Simulation summary

compound & symmetry & case & method & remark & result \\
\hline
rhombohedral Au$_{2}$Os$_{2}$Hf$_{3}$ & R3 & - & r²SCAN & - & H adsorption energy (r2SCAN) -1.17 eV \\
tetragonal Sr$_{3}$BaTe$_{2}$Se$_{2}$ & P4/nmm & (001) face & r²SCAN+rVV10 & - & E$_{surf}$ 0.4 J m⁻² \\
Ba2MgS3 & Pnma & - & an estimate of Ce³⁺'s light (r²SCAN+U ΔSCF and a learned potential's force constants, scaled to measurement) & - & predicted energy of the 5d–4f luminescence of Ce³⁺ 2.87 eV \\
tetragonal Pd$_{5}$Ni$_{4}$Ti$_{2}$Sc & P4/mmm & (100) face, non-spin-polarized & r²SCAN & - & E$_{surf}$ 2.1 J m⁻² \\
rhombohedral NaBaBiB$_{2}$O$_{6}$ & R$\bar{3}$ & - & r²SCAN+rVV10 & - & net magnetization 0.0 μB per atom \\
triclinic HgAu$_{2}$O$_{4}$C & P1 & - & HSE06 & - & theoretical energy gap 2.5 eV \\
tetragonal Sn$_{3}$Ca$_{4}$Te$_{7}$ & I4/mmm & (114) face & r²SCAN+rVV10 & perhaps lowered by a distortion & E$_{surf}$ 0.4 J m⁻² \\
trigonal Sr$_{9}$C$_{28}$O$_{6}$ & P312 & - & r²SCAN+rVV10 & - & formation enthalpy -0.8 eV/atom \\
rhombohedral La$_{2}$NS & R$\bar{3}$m & - & r²SCAN & - & formation enthalpy -2.0 eV/atom \\
SrCa3N2F2 & R-3m & (10-116) surface & DD-RSH-CAM, as a correction to r²SCAN & - & E$_{vac}$ − E$_{CBM}$ (DD-RSH-CAM) 0.00 eV; DD-RSH-CAM ionization potential of the most stable surface 3.75 eV \\
trigonal BeSi$_{2}$C$_{2}$ & P3m1 & (10$\bar{1}$1) face & r²SCAN & - & E$_{surf}$ 2.0 J m⁻² \\
rhombohedral Co$_{3}$Ge$_{2}$ & R$\bar{3}$m & - & r²SCAN & - & shear modulus G 84 GPa; elastic modulus 213 GPa \\